First-principles data

At the SCAN level, NaBaP₃O₉ in P2₁2₁2₁ shows a formation enthalpy of -2.66 eV/atom.
According to vdW-DF3-opt2, Rh2TiSn in I4/mmm has a cell volume per atom of 15.5 A^3/atom.
At the PBEsol level, cadmoselite (CdSe) shows a unit-cell parameter a of 4.303 Å and a c of 7.021 Å. Measurements on it find a = 4.299, c = 7.01 Å (wurtzite, 298 K).
According to evGW0, Tl₃AsSe₃ in R3m (geometry optimized at the r²SCAN+rVV10 level) has a calculated bandgap energy of 1.41 eV. Measurements on it find a band gap of 1.3 eV.
According to HSEsol, xenotime-type ScPO₄ (remark: without LO-TO splitting) has a highest-frequency Γ mode without LO–TO splitting of 1116 cm⁻¹.
According to optB86b-vdW, SbSBr in Pnma has a calculated smallest direct gap of 1.78 eV. As measured, SbSBr (Pnma) has a band gap of 2.22 eV.
At the revPBE level, β-RuP4 in P-1 shows a cell volume per atom of 16.0 A^3/atom. Experiment gives RuP4 (P-1) a volume of 15.44 Å³/atom (diffraction).
At the optB86b-vdW level, tetragonal BiOBr (remark: without LO-TO splitting) shows a highest-frequency Γ mode without LO–TO splitting of 451 cm⁻¹.
At the MS2 level, KNb₃O₈ in Cmcm (remark: without LO-TO splitting) shows a highest-frequency Γ mode without LO–TO splitting of 988 cm⁻¹.
According to MS2, alpha-Al₂O₃ has a longitudinal velocity of sound of 10.9 km/s, a transverse sound velocity vt of 6.39 km/s and a Debye temperature of 1032 K. In the lab, it shows a longitudinal speed of sound of 10.845 km/s (corundum, polycrystal, 298 K, ultrasonic interferometry), a transverse speed of sound of 6.24 km/s (sapphire, single crystal, average over crystal directions) and a Debye temperature of 1035 K (calorimetric, low-temperature heat capacity).
According to OFR2, antifluorite Mg2Ge in Fm-3m has an incompressibility of 56 GPa. Experimentally, it has a bulk modulus of 54.6 GPa (Voigt average from measured stiffnesses).
At the PBE0 level, Ba₆Al₄(B₆O₁₃)(B₆O₁₄)(BO₃)₂ in P1̄ shows a calculated smallest direct gap of 7.01 eV.
According to HSE06, rock-salt MnO (remark: without LO-TO splitting) has a highest-frequency Γ mode without LO–TO splitting of 247 cm⁻¹. Experimentally, it has a highest zone-centre phonon of 292 cm⁻¹ (antiferromagnetic, rhombohedrally distorted rocksalt, single crystal, 5 K, far-infrared reflectivity).
According to optB86b-vdW, CsDyCdSe3 in Cmcm has a cell volume per atom of 30.9 A^3/atom. Measurements on it find a volume of 31.00 Å³/atom (153 K, diffraction).
According to revPBE, EuBiW₂O₉ in Pnma has a unit-cell parameter a of 33.306 Å, a b-axis lattice constant of 5.782 Å and a c of 4.070 Å. In experiments on it, a = 32.295, b = 5.652, c = 3.985 Å (293 K, diffraction, on the paper's own axes).
At the r²SCAN+D4 level, LuCoC2 in Amm2 shows a unit-cell parameter a of 3.419 Å, a b-axis lattice constant of 4.436 Å and a c of 5.900 Å. In the lab, LuCoC2 (Amm2) shows a = 3.421, b = 4.488, c = 5.989 Å (295 K, powder X-ray diffraction, on the paper's own axes).
At the optB86b-vdW level, Cs₂HgCl₄ in Pnma shows an elastic constant C33 of 15.7 GPa, an elastic constant C44 of 1.3 GPa and an elastic constant C66 of 2.1 GPa.
According to revPBE+D3, K2EuGeSe5 in P21/c has a Eu spin moment of 6.74 Bohr magnetons.
According to vdW-DF2, KEuGeS₄ in P2₁ (remark: the same as without the splitting, since it is a metal in vdW-DF2) has a highest Γ phonon frequency (with NAC) of 355 cm⁻¹.
According to PBEsol, orthorhombic ZnSb has a cell volume per atom of 23.8 A^3/atom. When it is measured, the volume is 24.41 Å³/atom (diffraction).
According to revPBE+D3, NaBa₄Sb₃O₁₂ in Im3̄m has a cell volume per atom of 14.5 A^3/atom. Measurements on it find a volume of 14.18 Å³/atom (298 K, diffraction).
At the PBE0 level, La₃Si₂ in P4/mbm shows a unit-cell parameter a of 7.931 Å and a c of 4.489 Å. Experiment gives La3Si2 (P4/mbm) a = 7.87, c = 4.5 Å.
According to revPBE, rhombohedral Sb in R-3m has a longitudinal velocity of sound of 2.98 km/s, a transverse sound velocity vt of 1.80 km/s and a Debye temperature of 174 K. As measured, it has a longitudinal speed of sound of 3420 m/s, a transverse speed of sound of 1.8 km/s (295 K) and a Debye temperature of 200 K (0 to 300 K, approximate value).
According to CAM-B3LYP, chalcopyrite CdGeAs₂ (geometry optimized at the r²SCAN+rVV10 level) has a calculated bandgap energy of 2.58 eV. In the lab, CdGeAs2 (I-42d) shows a band gap of 0.53 eV.
According to r2SCAN, MgAl₂O₄ spinel has a highest Γ phonon frequency (with NAC) of 857 cm⁻¹.
According to HSE06+D3, Pb3BiV3O12 in Cc has a formation enthalpy of -1.91 eV/atom.
According to LDA, Na₂B₈O₁₃ in P2₁/c has a cell volume per atom of 9.9 A^3/atom. As measured, it has a volume of 10.47 Å³/atom (diffraction).
According to r²SCAN+D4, wurtzite GaN (remark: the highest polar mode's) has a νTO(Γ) of 562 cm⁻¹. Experiment gives it a zone-centre TO phonon of 559 cm⁻¹ (wurtzite, E1).
At the rVV10 level, Be in P63/mmc shows a modulus of elasticity in shear (isotropic) of 161 GPa, a tensile modulus (isotropic) of 339 GPa, a ν_iso of 0.0525, an elastic constant C11 of 320 GPa, an elastic constant C12 of 29.5 GPa and an elastic constant C13 of 10.3 GPa. Measurements on Be (P63/mmc) find a shear modulus of 143 GPa (hcp), a Young's modulus of 300 GPa (hcp, 293 K), a Poisson's ratio of 0.08, a C11 of 292.3 GPa (hcp, single crystal), a C12 of 26.7 GPa (hcp, single crystal, 298 K) and a C13 of 14 GPa (single crystal, 300 K).
At the B3LYP level, LiEuPSe₄ in Ama2 (remark: in its own antiferromagnetic order) shows a magnetic moment per atom of 0.00 μ_B/atom.
According to optB88-vdW, NdB₆ in Pm3̄m has a unit-cell parameter a of 4.133 Å. Experimentally, it has a = 4.126 Å (CaB6 type, single crystal, X-ray diffraction).
At the HSEsol level, CaCu5-type LaNi5 in P6/mmm shows a unit-cell parameter a of 4.847 Å and a c of 4.071 Å. Measurements on it find a = 5.017, c = 3.982 Å.